First-principles data

With PET-OMAD-S (machine-learned potential), we obtain for MgPt2Al in P4/mmm a bulk modulus of 148 GPa.
With SevenNet-l3i5 (machine-learned potential), we obtain for TiMnSb in P4/nmm a bulk modulus of 128 GPa.
With HSEsol, we obtain for Sc2Ir3PdSi4 in P-4m2 (on the lattice of La2Ir3PdSi4) a density of states within about 0.2 eV of the Fermi level of 0.375 states/eV per atom.
Calculations on CdZnTe2 in Pna21 (-2.4% uniaxial strain along [001]) with BLYP+D3(BJ) yield a mean electron mass of 0.07 m_e.
With r2SCAN+rVV10, we obtain for C2N2Te in Cmce a volume of 21 Å³/atom.
With SevenNet-0 (machine-learned potential), we obtain for FePtAl2 in P4/mmm an energy of formation of -0.8 eV/atom.
Calculations on SrBa3Au4 in P3m1 with r²SCAN yield an elastic constant C33 of 20.41 GPa, an elastic constant C44 of 3.92 GPa, a Poisson's ratio (Hill average) of 0.343, a longitudinal speed of sound in a polycrystal of 2.166 km/s, a transverse speed of sound in a polycrystal of 1.058 km/s and an elastic Debye temperature of 103.2 K.
With vdW-DF-cx, we obtain for Ta2Co3NiSi4 in P-4m2 a spin polarisation near the Fermi level of 3.56 % and a largest spin moment on one atom of 0.312 μB.
Calculations on PdZrF6 in R-3 (under 4.5 GPa pressure) with PET-MAD-S 1.6 (machine-learned potential) yield a volume of 13 Å³/atom.
With r²SCAN, we obtain for AgTlVF6 in F-43m (biaxially strained by -4.5% in the (111) plane) a net moment of 0.1 μB/atom.
With r²SCAN, we obtain for Mg4PdPt2 in R-3m a volume of 17 Å³/atom.
With LDA, we obtain for HRhS2 in Pmn21 (biaxially strained by -1.6% in the (010) plane) an energy relative to the unstrained cell of 5.071 meV/atom and a mean in-plane stress, positive in tension of -3.296 GPa.
With HISS, we obtain for C10H8Cl2F2N2Pt in P-1 (under 1 GPa pressure) a mean electron mass of 2.33 m_e.
Calculations on Hg3ZnS2Se2 in P3m1 with GGA-PBEsol yield a bulk modulus of 56 GPa.
With TASK, we obtain for tetragonal SrZrO3 in I4/mcm (at 12 GPa) (remark: doubtful) a hole mass (harmonic mean over directions) of 0.812 m_e.
With GGA-PBEsol, we obtain for La2NiS4 in Fmmm an energy of formation of -1.7 eV/atom.
Calculations on BeZnSeTe in Pmm2 with r²SCAN yield a lowest optical phonon at the zone centre (negative if imaginary) of 85.76 cm⁻¹, a mean electronic relative permittivity of 6.721 and a long-wavelength refractive index (mean over directions) of 2.592.
With PBE0, we obtain for C4Cl4S3 in P-1 (biaxially strained by -0.75% in the (001) plane) a theoretical smallest direct gap of 4.035 eV.
Measurements on KUO3 (Pm-3m) find an ordered moment of 0.2 μB (for U, low-temperature neutron powder diffraction). With r2SCANh, we obtain for KUO3 in Pm-3m a largest spin moment on one atom of 0.881 μB.
Calculations on Mn2AlGa in P4/mmm with r²SCAN yield a bulk modulus of 119 GPa.
Calculations on hexagonal close-packed Ni (biaxially strained by -1% in the (10-10) plane) with MACE-MPA-0 (machine-learned potential) yield a lowest optical phonon at the zone centre (negative if imaginary) of 138.3 cm⁻¹.
Calculations on MgBe3Te4 in P-43m with PET-OMat-S (machine-learned potential) yield a bulk modulus of 48 GPa.
With MS-B86bl, we obtain for Mg2PbHg9S6Te6 in Cm (remark: doubtful: it includes the strain energy of another functional's geometry) an energy of formation of -0.2 eV/atom.
With HSE06+BSE, we obtain for C2H8N2 in P21/c a binding energy of the lowest direct exciton of 0.981 eV, an energy of the lowest bright exciton of 4.817 eV and a refractive index at 589 nm with excitons of 1.666.